First-principles data

Compound, Symmetry, Case, Method, Remark, ω_max(Γ) [cm-1], observed
wurtzite aluminum antimonide, -, -, DFT (LDA), without LO-TO splitting, 327, AlSb (F-43m): highest zone-centre phonon 319 cm⁻¹ (infrared reststrahlen reflectivity)
rock-salt titanium nitride, Fm-3m, +0.75% uniaxial strain parallel to [111], MEAM (force field), without LO-TO splitting, 542, -
BeZn₃Se₄, P3m1, -, DFT-PBEsol, without LO-TO splitting, 512, -
FeNiB, Cm, -, MACE-MPA-0 (machine-learned potential), without LO-TO splitting, 520, -
Pb4CdSe3Te2, Cm, -, PET-OMAD-S (machine-learned potential), without LO-TO splitting, 146, -
Ca2NI, R-3m, -, SevenNet-0 (machine-learned potential), without LO-TO splitting, 342, -
cubic indium phosphide, F-43m, -, PET-MAD-S 1.6+D3(BJ) (machine-learned potential), without LO-TO splitting, 297, "highest zone-centre phonon 308.2 cm⁻¹ (zincblende, 4.2 K, quoted from earlier work)"
VTiSi, F-43m, -, DFT-PBEsol, without LO-TO splitting, 324, -